{"compound": "BaY2CoO5", "space_group": "Immm", "method": "r2SCAN+U", "mean atomic volume [A^3/atom]": 13.8, "experiment": "BaY2CoO5 (Pnma): volume 13.78 Å³/atom (diffraction)"}
{"compound": "Mn2Co3Si", "space_group": "P63/mmc", "system": "double counting: fixed, bands: r2scan, kelvin: 600, wavelength: 5000", "method": "r2SCAN+DMFT at 600 K with a fixed double counting", "PM-phase bandgap Eg in the DMFT calculation of optical spectra [eV]": 0.0, "5000 nm optical reflectivity within DMFT [%]": 85, "DMFT absorption coefficient at 5000 nm [per μm]": 30.5, "DMFT optical conductivity integrated up to 0.5 eV, normalized to the band-structure value [%]": 95, "solar absorptance αs of a planar surface (DMFT) [%]": 35.3, "visible light transmittance of a 10 nm metal film (DMFT) [%]": 23}
{"compound": "zinc-blende CdTe", "space_group": "F-43m", "method": "HSEsol", "remark": "without LO-TO splitting", "highest optical phonon frequency at Γ [1/cm]": 144, "experiment": "highest zone-centre phonon 141 cm⁻¹ (Raman scattering)"}
{"compound": "cubic dimagnesium silicide", "method": "rev-vdW-DF2", "heat of formation [eV per atom]": -0.17, "experiment": "formation enthalpy -63.59 kJ/mol (cubic)"}
{"compound": "yttrium platinum antimonide YPt7Sb2", "space_group": "I4/mmm, #139", "method": "r²SCAN", "net magnetic moment μ [μB/atom]": 0.00}
{"compound": "hafnium titanium nitride Hf4TiN4", "space_group": "I4/m, #87", "method": "r²SCAN", "remark": "the magnetic order is undecided", "largest site-resolved magnetic moment [μB]": 0.17, "μ0M [T]": 0.04, "magnitude of the spin polarization at the Fermi level [%]": 21, "energetic preference for ferromagnetism over the lowest-lying alternative ordering [meV per magnetic atom]": 0.0}
{"compound": "Cd2O(OH)2", "space_group": "P-3m1, #164", "method": "r2SCAN+D4", "calculated Eg^dir [eV]": 1.29}
{"compound": "CaAu2Si2", "space_group": "I4/mmm", "method": "phonons alone in r2SCAN, at 300 K", "electron MFP at 300 K [nm]": 11.6}